{"formula": "Pb₂Zn₆Se₄Te₃S", "sg": "Fmm2", "xc": "HSE06 hybrid DFT", "theoretical lowest direct band-gap energy E_dir [eV]": 1.738}
{"formula": "InGaS₃", "sg": "Cmc2₁", "case": "-1% uniaxial deformation along [001]", "xc": "HSE06+D3(BJ)", "theoretical lowest direct band-gap energy E_dir [eV]": 3.044, "observed": "unstrained InGaS3 (P61): band gap = 2.73 eV (imaging spectroscopic ellipsometry)"}
{"formula": "LiCa₂AgCl₆", "sg": "R3", "case": "under 0.5 GPa pressure", "xc": "HSEsol", "theoretical lowest direct band-gap energy E_dir [eV]": 5.146, "median energy of optical transitions [eV]": 10.64}
{"formula": "BaSi₇P₁₀", "sg": "P1", "case": "+1.6% (001) biaxial strain, out-of-plane dimension fixed", "xc": "HSE06 hybrid DFT", "theoretical lowest direct band-gap energy E_dir [eV]": 1.569, "E_strain [meV per atom]": 5.441, "mean biaxial stress (tension positive) [GPa]": 2.377}
{"formula": "C₈H₈Br₄", "sg": "P2₁/c", "case": "+2.25% (001) biaxial strain, out-of-plane dimension fixed", "xc": "TPSSh", "theoretical lowest direct band-gap energy E_dir [eV]": 4.378}
{"formula": "C14H14N4O4", "sg": "P-1", "xc": "DD-r2SCANH", "theoretical lowest direct band-gap energy E_dir [eV]": 4.921}
{"formula": "C₆H₃F₃", "sg": "C2/c", "case": "under 4.5 GPa pressure", "xc": "rVV10", "theoretical lowest direct band-gap energy E_dir [eV]": 4.143}
{"formula": "In₂O₃", "sg": "C2/m", "case": "+3% (001) biaxial strain, out-of-plane dimension fixed", "xc": "HSE06 hybrid DFT", "theoretical lowest direct band-gap energy E_dir [eV]": 1.902, "observed": "unstrained In2O3 (cubic, Ia-3): band gap = 2.8 eV (direct)"}
{"formula": "C₄H₅N₃O₂", "sg": "P1", "case": "under 6 GPa pressure", "xc": "r2SCAN+D3(BJ)", "theoretical lowest direct band-gap energy E_dir [eV]": 2.122}
{"formula": "CaHF", "sg": "Pmmn", "xc": "evGW0@PBEsol", "theoretical lowest direct band-gap energy E_dir [eV]": 5.477, "median energy of optical transitions [eV]": 12.53}
{"formula": "coesite (SiO₂)", "case": "+1% equibiaxial strain in (100)", "xc": "GW (G0W0 from r2SCAN)", "theoretical lowest direct band-gap energy E_dir [eV]": 9.073, "median energy of optical transitions [eV]": 17.04, "observed": "unstrained SiO2 (P42/mnm): optical gap = 8.75 eV (single crystal, 290 K, optical absorption threshold)"}
{"formula": "BaCa2GaO4F", "sg": "I4/mcm", "xc": "DD-PBE0", "theoretical lowest direct band-gap energy E_dir [eV]": 6.923}
{"formula": "Pb₃Sn₃S₄Se₂", "sg": "P3m1", "case": "under uniaxial strain of -3% in the [112̄0] direction, other dimensions fixed", "xc": "CAM-B3LYP", "remark": "doubtful: it relaxed to a cell whose proportions differ from the given one's by over 8%", "theoretical lowest direct band-gap energy E_dir [eV]": 3.168, "E_strain [meV per atom]": 5.978, "σ_uniaxial (tensile > 0) [GPa]": -2.262}
{"formula": "Ga5Al3Se5S3", "sg": "P3m1", "case": "at 3 GPa", "xc": "HSE06+D3(BJ)", "theoretical lowest direct band-gap energy E_dir [eV]": 2.393}
{"formula": "Mo₃S₂Se₄", "sg": "P3m1", "xc": "r2SCAN meta-GGA", "theoretical lowest direct band-gap energy E_dir [eV]": 0.725}
{"formula": "SrSn₃Ti₄O₁₂", "sg": "Amm2", "case": "under 8 GPa pressure", "xc": "HSE06 hybrid DFT", "theoretical lowest direct band-gap energy E_dir [eV]": 1.953}